Simulation summary

Compound & Symmetry & Theory & Volume [Å³ per atom] & measured \\
\hline
NiAs-type nickel monoantimonide & - & DFT-PBE & 18 & volume = 17.22 Å³/atom (diffraction) \\
BaSrCuSi & Pmmn & DFT (r2SCAN) & 29 & - \\
silver tetraiodobismuthate & P2/m & r²SCAN+rVV10 & 38 & - \\
Mg$_{3}$Ni$_{2}$Rh$_{2}$Sn$_{5}$ & R3m & DFT (r2SCAN) & 20 & - \\
O$_{4}$PPaSm$_{2}$ & R$\bar{3}$m & DFT (r2SCAN) & 16 & - \\
yttrium oxide bromide & R$\bar{3}$m & DFT (r2SCAN) & 22 & - \\
Ba3Pt2 & P-3m1 & r²SCAN+rVV10 & 39 & - \\
Fe2TlAs2 & Cmcm & DFT (r2SCAN) & 21 & - \\
ClLaO$_{4}$Sb$_{2}$ & P4/mmm & DFT (LDA) & 16 & - \\
2H-tantalum(IV) telluride & P6$_{3}$/mmc & r²SCAN+rVV10 & 28 & TaTe2 (C2/m): volume = 26.32 Å³/atom (diffraction) \\
Be$_{2}$F$_{6}$Hg & C2/c & r²SCAN+rVV10 & 12 & - \\
B$_{2}$O$_{7}$Si$_{2}$ & P$\bar{3}$ & DFT (r2SCAN) & 13 & - \\